GeN₄SiSn [Pm, No. 6] (+3.6% [010]/[001] shear strain) was studied in HSE06@PBE, where its computed band gap equals 2.82 eV.

Within PET-MAD-S 1.6 (machine-learned potential), TaNbC2 [P-6] (at 2 GPa) is found to have a volume of 12.1 Å³/atom.

VSnSe4 [P2/m] was studied in PBE+D3(BJ), where its mean distance from the V site to its 6 nearest neighbours equals 2.510 Å.

Within DFT-r2SCAN, N₄NbO₄Ta₃ [Cm, No. 8] ((001) in-plane biaxial strain of +3%) is found to have a mean in-plane stress, positive in tension of 12.88 GPa.

GaAlP2 [P-4m2] (+1% biaxial strain in the (001) plane) was studied in DFT-PBE, where its lowest optical phonon at the zone centre (negative if imaginary) equals 125.2 cm⁻¹, its mean electronic relative permittivity equals 9.408 and its long-wavelength refractive index (mean over directions) equals 3.067.

Within DFT-PBEsol, the cobalt nickel silicide Co₄NiSi₁₀ [I4/m, No. 87] ((001) in-plane biaxial strain of -0.75%) is found to have a density of states within about 0.4 eV of the Fermi level of 0.279 states/eV per atom, an energy relative to the unstrained cell of 0.952 meV/atom and a mean in-plane stress, positive in tension of -1.638 GPa.

Within DFT (LDA), ZrSe2 [P42/nmc] is found to have a computed smallest direct gap of 0.401 eV. Experimentally, ZrSe2 (P-3m1) has a smallest direct gap of 1.61 eV.

Within DFT-PBE, CMoSZr [P6̄m2, No. 187] (ordered P6̄m2 structure with 100% unlike-atom pairs) is found to have a density of states within about 0.4 eV of the Fermi level of 0.497 states/eV per atom.

Within rigid-ion Morse (force field), GeO₆SnZn₂ [C2/m, No. 12] (uniaxial ε_[001] = +2%, ε⊥ = 0) is found to have an energy relative to the unstrained cell of 3.828 meV/atom and a uniaxial stress, positive in tension of 5.192 GPa.

Within DFT-HSE06, a sheet of WS2 (+1.5% biaxial strain in its plane) is found to have a computed smallest direct gap of 2.232 eV.

Within HSE06@PBE, ZnCdIn4Se8 [C2] (-0.5% uniaxial strain along [001]) is found to have a computed band gap of 1.73 eV.

Within DFT-PBEsol, the tantalum niobium nitride TaNbN [Cm, No. 8] ((001) in-plane biaxial strain of -0.8%) is found to have a longest distance from Ta to its first shell of neighbours of 2.141 Å and a strain normal to the (001) plane of 0.723 %.

cesium thallium trichloride [Fm3̄m, No. 225] was studied in DFT-PBEsol, where its volume equals 33.6 Å³/atom.

the manganese cadmium telluride MnCdTe₂ [R3m, No. 160] (antiferromagnetic order between adjacent (101̄1) planes) was studied in DFT-PBEsol, where its density equals 5.542 g/cm³ and its mean distance to the nearest neighbour equals 2.700 Å.

Se₇TeW₄ [P3m1, No. 156] was studied in GFN1-xTB (tight binding), where its hole mass (harmonic mean over directions) equals 0.839 m_e.

Within HSE06@PBE, rock-salt lead telluride [Fm3̄m, No. 225] is found to have a computed smallest direct gap of 0.996 eV. Measurements on it find a smallest direct gap of 0.32 eV (rocksalt, 300 K).

intermetallic TaRu [R3̄m, No. 166] was studied in DFT-r2SCAN, where its formation energy equals -0.03 eV/atom.

intermetallic RuTiAl₂ [Fm3̄m, No. 225] was studied in DFT-PBEsol, where its volume equals 14.3 Å³/atom.

cubic barium stannate was studied in HSE06@PBE, where its computed smallest direct gap equals 3.369 eV. When BaSnO3 (Pm-3m) is measured, the smallest direct gap is 3.1 eV (cubic perovskite, single crystal, optical transmission).

AlB₂InN₄ [P4̄m2, No. 115] was studied in DFT-PBEsol, where its volume equals 9.0 Å³/atom.

Within DFT (LDA), PbCdS2 [P-6m2] (remark: doubtful: it includes the strain energy of another functional's geometry) is found to have a formation energy of -0.34 eV/atom.

Within DFT-PBE, InGaSbAs [R3m] is found to have a density of 5.290 g/cm³, a mean distance to the nearest neighbour of 2.616 Å, a lattice constant a of 4.386 Å, a lattice constant c of 43.11 Å and a mean distance from the Sb site to its 4 nearest neighbours of 2.765 Å.

Within PBE+D3(BJ), MoSeTe [R3m] (+4.5% shear strain between [1-100] and [0001]) is found to have a lowest optical phonon at the zone centre (negative if imaginary) of 137.4 cm⁻¹, a mean electronic relative permittivity of 16.85 and a long-wavelength refractive index (mean over directions) of 4.105.

Within PET-MAD-S 1.6 (machine-learned potential), CSiW₂ [P6̄m2, No. 187] is found to have an elastic constant C44 of 194.5 GPa, a Poisson's ratio (Hill average) of 0.275, a longitudinal speed of sound in a polycrystal of 5.915 km/s, a transverse speed of sound in a polycrystal of 3.294 km/s and an elastic Debye temperature of 470.5 K.